Computed values

formula; space group; system; functional; remark; result; experiment
ScGe2SbTe5; P3m1; (10-10) in-plane biaxial strain of +0.5%; rev-vdW-DF2; -; "hole eff. mass (directional harmonic avg.) 0.140 m_0; elastic strain energy 0.330 meV per atom; average in-plane normal stress (+ tensile, − compressive) 0.386 GPa"; -
Zn4S3Se; P3m1; -; DFT (PBE); -; average volume per atom 20.9 Å³/atom; -
YScAl2N4; P2/m; -; DFT (PBEsol); doubtful: it includes the strain energy of another functional's geometry; ΔE_f -1.48 eV atom⁻¹; -
SiC; Cm; -; GFN1-xTB (tight binding); -; theoretical E_g 2.15 eV; SiC (4H, P63mc): band gap = 3.23 eV (indirect)
B1 CsCl; -; -; GW (G0W0@PBE); -; theoretical E_g 7.59 eV; CsCl (CsCl type, Pm-3m): band gap = 8.3 eV (mostly low-temperature values)
MoTe2; -; nanosheet; DFT (r2SCAN); -; density of electronic states g(E) within roughly 0.2 eV on either side of the Fermi level 0.214 states/eV per atom; -
KF; Fm-3m; -; PBE0; -; theoretical E_g 8.75 eV; band gap = 10.9 eV (rocksalt, 80 K, direct, Γ15(3/2)-Γ1 interband threshold, optical absorption)
Fe4KCsAs4; Cmmm; -; RPBE; -; net magnetization 0.33 μB per atom; -
GaIn2PAs2; P3m1; uniaxial [0001] strain of +3%; DFT (PBEsol); -; theoretical E_g 0.00 eV; -
Ni2PtRuGe4; Pm; (010) in-plane biaxial strain of -0.75%; DFT (LDA); -; "unit cell dimension a 5.550 Å; cell parameter along the b axis 3.296 Å; unit cell dimension c 6.073 Å; density 10.52 g/cm³; mean nearest-neighbor separation 2.367 Å; distance from platinum to the closest atom in its first coordination shell 2.433 Å"; -
Zn3Cd2MgSe6; P31m; -; DFT (LDA); -; "unit cell dimension a 7.021 Å; unit cell dimension c 6.728 Å; density 5.314 g/cm³; mean nearest-neighbor separation 2.455 Å; distance from cadmium to the closest atom in its first coordination shell 2.567 Å; longest Cd–neighbour distance in the first coordination sphere 2.595 Å"; -
GaAlAs2; R3m; -; DFT (PBEsol); doubtful; "orientationally averaged electronic relative permittivity ε_r,∞ 11.80; directionally averaged long-wavelength refractive index 3.436"; -
CdS; P63mc; -; DFT (PBEsol); -; average volume per atom 24.8 Å³/atom; CdS (F-43m): volume = 24.81 Å³/atom (diffraction)
Ga5PAs4; R3m; (0001) in-plane biaxial strain of +1.5%; DFT (r2SCAN); -; theoretical E_g 0.89 eV; unstrained Ga5PAs4 (alloy, F-43m): band gap = 1.62 eV (300 K)
YBiSbO4Br; I4/mmm; +1.5% biaxial strain in the (001) plane, other dimensions held; DFT (PBEsol); without LO-TO splitting; highest optical phonon frequency at Γ 541 cm⁻¹; -
CoPd; R-3m; -; DFT (PBEsol); -; "density of electronic states g(E) within roughly 0.2 eV on either side of the Fermi level 1.047 states/eV per atom; average v_F 3.652 10⁵ m/s; degree of spin polarisation around E_F -73.21 %; maximum spin magnetic moment on a single atom 1.907 μ_B"; CoPd (alloy, Fm-3m): ordered moment = 2 μB (for Co, neutron diffuse scattering)